Computed values

According to AM05, B20 PtAl (under uniaxial strain of +2.4% in the [111] direction) has a volume of 14 Å³/atom.
At the r²SCAN level, C38-type MnAlGe (under uniaxial strain of -1% in the [001] direction) (remark: without LO-TO splitting) shows a top optical phonon of 356 cm-1.
At the LDA level, Zn7Al (space group P-6m2) shows a density of states within about 0.2 eV of the Fermi level of 0.254 states/eV per atom.
At the r²SCAN level, In2AlGaS6 (space group P1) shows an elastic Debye temperature of 258.7 K.
At the PET-OMat-S (machine-learned potential) level, Cd2Zn2S3Se (space group No. 25) (remark: without LO-TO splitting) shows a top optical phonon of 293 cm-1.
According to HSE, Sr2CuO3 (space group No. 71) (biaxially strained by -1.2% in the (001) plane) has a volume of 14 Å³/atom. Measurements on unstrained Sr2CuO3 (Immm) find a volume of 14.54 Å³/atom (diffraction).
At the r²SCAN level, Mg4P2O (space group No. 139) shows a volume of 15 Å³/atom.
At the GGA-PBEsol level, Nb4InC2Te (space group No. 187) (remark: without LO-TO splitting) shows a top optical phonon of 629 cm-1.
According to SCAN+rVV10, HfTa2N (space group No. 129) (at 6 GPa) has a volume of 14 Å³/atom.
According to HSE, Ga2BP3 (space group P3m1) has a calculated band gap of 1.6 eV.
At the MS0 level, Ag2SiS3 (space group No. 9) (-3% strain along the [010] axis, no transverse cell relaxation) shows a calculated band gap of 1.9 eV.
At the GGA-PBEsol level, Ba4MgZn3Al2 (space group No. 8) shows a volume of 30 Å³/atom.
At the SevenNet-0 (machine-learned potential) level, TaCrIr10 (space group No. 12) shows a lowest optical phonon at the zone centre (negative if imaginary) of 52.66 cm⁻¹.
According to optB88-vdW, HfSSe (space group No. 156) (at 8 GPa) has a volume of 21 Å³/atom.
According to r²SCAN, RbAuSeO2 (space group No. 15) has a density of 5.696 g/cm³, a mean distance to the nearest neighbour of 2.050 Å, a lattice constant a of 5.814 Å, a lattice constant c of 6.490 Å and a β of the conventional cell of 99.03 °.
According to GGA-PBEsol, CaCdZnS3 (space group No. 8) has a bulk modulus of 57 GPa.
At the HSE level, Na3AuO (space group No. 221) shows a calculated smallest direct gap of 1.778 eV.
At the GGA-PBEsol level, Ti3Ir2Ga3 (space group No. 189) shows a lowest optical phonon at the zone centre (negative if imaginary) of 105.0 cm⁻¹, a resistivity from phonons at 300 K (in the basal plane) of 95.42 μΩ cm, a resistivity from phonons at 300 K (along c) of 58.19 μΩ cm, an electron-phonon coupling constant λ of 0.335 and an electrons' mean free path at 300 K of 4.553 nm.
According to PBEsol+D3, Ga4P2AsSb (space group No. 156) has a volume of 23 Å³/atom.
At the r²SCAN level, VWSe2Te2 (space group P3m1) (on the lattice of TaWSe2Te2) shows a calculated band gap of 0.0 eV.
According to HSE, LiScIrSb (space group No. 216) (remark: doubtful: it includes the strain energy of another functional's geometry) has an energy of formation of -1.0 eV/atom.
At the r²SCAN level, Li2GaBS4 (space group No. 82) (remark: without LO-TO splitting) shows a top optical phonon of 625 cm-1.
According to HSE06+D3(BJ), LiHgBr3 (space group No. 12) (biaxially strained by +0.5% in the (001) plane) has a calculated band gap of 3.0 eV.
According to SevenNet-0 (machine-learned potential), Ga3PNSb (space group No. 8) has a shear modulus (Hill average) of 10.87 GPa, a Young's modulus (Hill average) of 30.26 GPa, a highest zone-centre vibration of the computed cell of 408.8 cm⁻¹, a Poisson's ratio (Hill average) of 0.392, a longitudinal speed of sound in a polycrystal of 3.461 km/s and a transverse speed of sound in a polycrystal of 1.461 km/s.
According to HSE06+BSE, MgLu2GeO6 (space group No. 146) has a refractive index at 589 nm with excitons of 1.997.
According to optB86b-vdW, AsNO (space group Cc) has a calculated band gap of 2.2 eV.
According to LDA, LiReCl6 (space group C2/m) has a net moment of 0.2 μB/atom.
At the HSEsol level, RhPt2Zn (space group No. 65) (-4.5% (001) biaxial strain, out-of-plane dimension fixed) shows a calculated band gap of 0.0 eV.
According to PET-OMat-S (machine-learned potential), Cd5ZnS4Te2 (space group No. 156) has a lowest optical phonon at the zone centre (negative if imaginary) of 23.54 cm⁻¹.
According to r²SCAN, Sr2LaTaO6 (space group No. 12) (using the Ba2LaTaO6 cell parameters) has a calculated band gap of 4.1 eV.
At the optPBE-vdW level, 2H-SnS2 (space group P-3m1) (-2% uniaxial strain along [1-100]) shows an energy relative to the unstrained cell of 3.290 meV/atom and a uniaxial stress, positive in tension of -2.135 GPa.
According to optB88-vdW, Sn6S2SeTe3 (space group No. 12) (using the Pb6S2SeTe3 cell parameters) (remark: doubtful: the gap is so narrow that the bands may be crossed or inverted) has a calculated smallest direct gap of 0.073 eV.